{"compound": "Cs2LiBiCl6", "space_group": "No. 225", "method": "DFT (PBEsol)", "hole mass (harmonic mean over directions) [m_e]": 1.522}
{"compound": "ordered Ga0.2Al0.8P", "space_group": "No. 44", "system": "at 0.5 GPa", "method": "DFT (PBE)", "volume [Å³ per atom]": 20.8}
{"compound": "LaScO3", "space_group": "No. 140", "method": "DFT (PBE)", "mean electron effective mass [electron masses]": 0.90}
{"compound": "SnO2", "space_group": "No. 186", "method": "r²SCAN+D3(BJ)", "volume [Å³ per atom]": 12.8, "expt.": "SnO2 (P42/mnm): volume 11.97 Å³/atom (diffraction)"}
{"compound": "CdI2-type NiO2", "system": "+1.5% biaxial strain in the (0001) plane", "method": "r²SCAN+rVV10", "remark": "without LO-TO splitting", "highest zone-center phonon frequency [cm⁻¹]": 665}
{"compound": "ordered Cd0.5Zn0.5O", "space_group": "No. 156", "method": "DFT (r2SCAN)", "volume [Å³ per atom]": 14.1}
{"compound": "PbSrTi2O6", "space_group": "No. 225", "system": "-2% uniaxial strain along [001]", "method": "DFT (PBEsol)", "energy relative to the unstrained cell [meV/atom]": 4.588, "uniaxial stress, positive in tension [GPa]": -6.045}
{"compound": "antiperovskite Co3ZnN", "system": "spins ferromagnetic", "method": "DFT (r2SCAN)", "net magnetic moment [μB per atom]": 0.72}
{"compound": "Mo2Re", "space_group": "No. 69", "system": "+1% biaxial strain in the (001) plane", "method": "PET-OMat-S (machine-learned potential)", "energy relative to the unstrained cell [meV/atom]": 3.971, "mean in-plane stress, positive in tension [GPa]": 4.000}
{"compound": "TiSnS4", "space_group": "Pc", "method": "SevenNet-l3i5 (machine-learned potential)", "shear modulus (Hill average) [GPa]": 21.24, "Young's modulus (Hill average) [GPa]": 56.31, "Poisson's ratio (Hill average)": 0.325, "longitudinal speed of sound in a polycrystal [km/s]": 4.465, "transverse speed of sound in a polycrystal [km/s]": 2.271, "elastic Debye temperature [K]": 280.0}
{"compound": "nisbite (NiSb2)", "system": "-1% biaxial strain in the (010) plane", "method": "PET-MAD-S 1.6 (machine-learned potential)", "energy relative to the unstrained cell [meV/atom]": 2.166, "mean in-plane stress, positive in tension [GPa]": -1.637}
{"compound": "HgCd2S3", "space_group": "P63mc", "method": "GLLB-SC", "calculated smallest direct gap [eV]": 1.220}
{"compound": "cubic perovskite PbHfO3", "method": "DFT (r2SCAN)", "volume [Å³ per atom]": 14.0, "expt.": "PbHfO3 (Pbam): volume 14.10 Å³/atom (100 K, diffraction)"}
{"compound": "TbIn2Ga", "space_group": "No. 225", "method": "MACE-MPA-0 (machine-learned potential)", "elastic constant C11 [GPa]": 11.92, "elastic constant C12 [GPa]": 52.30, "elastic constant C44 [GPa]": -4.28}
{"compound": "Zn3S2Se", "space_group": "Cm", "method": "DFT (r2SCAN)", "volume [Å³ per atom]": 20.6}
{"compound": "cubic K2SnCl6", "space_group": "Fm-3m", "method": "DFT (PBE)", "lattice constant a [Å]": 10.21, "density [g/cm³]": 2.559, "mean distance to the nearest neighbour [Å]": 2.718, "shortest distance from Sn to another atom [Å]": 2.464, "expt.": "a = 9.98 Å (K2PtCl6 type), density 2.71 g/cm³ (cubic)"}
{"compound": "PtPdNi2", "space_group": "No. 12", "system": "+2% uniaxial strain along [100]", "method": "SevenNet-l3i5 (machine-learned potential)", "volume [Å³ per atom]": 13.6}
{"compound": "Rb4Fe2O5", "space_group": "No. 15", "method": "PBE+U", "formation energy [eV per atom]": -1.68}
{"compound": "Nb2CO2", "system": "sheet, -2% biaxial strain in its plane", "method": "MACE-MPA-0 (machine-learned potential)", "energy relative to the unstrained cell [meV/atom]": 13.75, "mean in-plane stress, positive in tension [N/m]": -6.656}
{"compound": "beta-BiI", "system": "+3.6% biaxial strain in the (100) plane", "method": "rev-vdW-DF2", "mean electron effective mass [electron masses]": 0.14, "expt.": "BiI (C2/m): electron mass 0.15 m_e (2.6e+18 carriers per cm³, in the basal plane, Shubnikov-de Haas cyclotron mass)"}
{"compound": "WVSeTe3", "space_group": "No. 156", "system": "+2.4% biaxial strain in the (0001) plane, other dimensions held", "method": "DFT (r2SCAN)", "density of states within about 0.2 eV of the Fermi level [states/eV per atom]": 0.096, "spin polarisation near the Fermi level [%]": 36.99, "largest spin moment on one atom [μB]": 1.234}
{"compound": "Ba2TiSnO6", "space_group": "No. 225", "method": "DFT (PBE)", "lattice constant a [Å]": 8.219, "density [g/cm³]": 6.427, "mean distance to the nearest neighbour [Å]": 2.193}
{"compound": "SrHfCO", "space_group": "P3m1", "method": "MACE-MPA-0 (machine-learned potential)", "lowest optical phonon at the zone centre (negative if imaginary) [cm⁻¹]": 90.87}
{"compound": "AlB5As6", "space_group": "No. 38", "system": "at 0.5 GPa", "method": "DFT (LDA)", "remark": "doubtful", "density of states within about 0.4 eV of the Fermi level [states/eV per atom]": 0.074}